Calculated properties

At the PET-MAD-S 1.6 (machine-learned potential) level, Al$_8$C$_3$SiGe$_2$ (space group No. 8) (remark: doubtful: the cell and its end members may not have kept one structure) shows an energy of mixing from Al8C3Si3 and Al8C3Ge3 in the Cm structure of -5.003 meV/atom.
At the r2SCAN meta-GGA level, AlIn$_3$Ga$_2$As$_6$ (space group No. 1) shows a volume of 25.5 Å³/atom.
According to DFT (PBEsol), the (110) surface of B2 TiRu (space group Pm-3m) (10.8 Å film) has a work function of 4.59 eV.
At the DFT (PBEsol) level, the Pb$_2$SnSe$_3$ (11$\bar{2}$0) surface (space group No. 164) (t$_{film}$ = 8.6 Å) shows a calculated smallest direct gap of 0.838 eV. In experiments on Pb2SnSe3 (alloy, Fm-3m), the band gap is 0.1 eV (film, doped, 2 K, infrared Landau-level magneto-spectroscopy).
According to DFT (PBEsol), the (11-20) surface of Nb2C (space group P-3m1) (7.8 Å film) has a work function of 3.43 eV.
According to DFT-LDA, the point defect V$_\text{P}^{0}$ (site 3 of 3) in Ga$_3$AlP$_3$As (space group No. 160) (periodic cell with 32 atoms) has a calculated gap between filled and empty levels of 0.000 eV.
According to DFT (PBE), the wurtzite SiC (10$\bar{1}$0) surface (16.1 Å thick hydrogen-passivated film) has an electron affinity of 2.37 eV.
According to r2SCAN meta-GGA, the point defect Al$_\text{Si}$ (next to 4 Si) in GeSi$_2$ (space group No. 156) (1/16 substitution) has a lattice constant a of 3.907 Å, a lattice constant c of 9.595 Å, a mean distance from the doped site to its 4 nearest neighbours of 2.434 Å and a change in volume per atom of 1.192 %.
According to DFT (PBEsol), the NiTeSe (11$\bar{2}$0) surface (space group No. 156) (t$_{film}$ = 9.3 Å) has a surface energy of 0.77 J/m2.
At the r2SCAN meta-GGA level, the point defect Ba$_\text{La}$ in LaIr$_3$B$_2$ (space group No. 191) (25% Ba doping) shows a density of states within about 0.4 eV of the Fermi level of 0.251 states/eV per atom.
According to DFT (PBE), the (010) surface of Ta3CN2 (space group Amm2) (18.3 Å film) has a density of states within about 0.2 eV of the Fermi level of 0.343 states/eV per atom.
At the DFT (PBEsol) level, the point defect Al$_\text{Fe}$ (site 5 of 6) in Fe$_3$CoPdNi (space group No. 99) (16.7% Al doping) shows a density of states within about 0.4 eV of the Fermi level of 0.888 states/eV per atom, a spin polarisation near the Fermi level of -51.69 %, a net spin moment of the cell of 17.84 μB and a largest spin moment on one atom of 2.895 μB.
At the PBE+D3(BJ) level, a sheet of Bi3SbTe6 (space group Pm) (1 layer) shows an ionization potential of 5.23 eV.
According to DFT (PBE), the (100) surface of Mo2SiGe (space group P21) (9.9 Å film) has a density of states within about 0.2 eV of the Fermi level of 0.784 states/eV per atom.
At the optB88-vdW level, a 2D form of HfSn$_2$Se$_6$ (space group No. 12) (2L) shows an electron affinity of 5.80 eV.
According to DFT-LDA, a sheet of PbGa2GeTe2 (space group C2/m) (1 layer) has a work function of 4.39 eV.
According to DFT (PBE), a 2D form of SnPtSe$_4$ (space group No. 13) (1-layer) has an ionization potential of 5.99 eV.
According to r2SCAN+D3(BJ), In2TeSe (space group P3m1) has a calculated band gap of 0.57 eV.
At the DFT (PBEsol) level, the (100) surface of Si2CGe (space group Pmn21) (9.9 Å film) shows a calculated smallest direct gap of 0.522 eV.
According to DFT (PBEsol), the point defect Fe$_\text{Ge}$ in rutile GeO$_2$ (1/8 substitution) has a net spin moment of the cell of 2 μB and a largest spin moment on one atom of 1.606 μB.
At the DFT (PBE) level, ordered Mg$_{0.75}$Zn$_{0.25}$O (space group No. 65) shows a volume of 9.7 Å³/atom.
According to DFT (PBE), the HfW (100) surface (space group No. 65) (t$_{film}$ = 10.0 Å) has a surface energy of 2.26 J/m2.
At the DFT-LDA level, the (11-20) surface of Li3Sb (space group P63/mmc) (4.6 Å film) shows a mean distance to the nearest neighbour of 2.630 Å, a distance between the film's outermost nuclei of 2.726 Å and a shortest distance between two atoms of 2.587 Å.
According to r2SCAN+rVV10, Fe substituting for Ga in TlGaSSe (space group P-6m2) (1 in 8) has a calculated widest gap near the Fermi level of 0.296 eV and a calculated gap between filled and empty levels of 0.164 eV.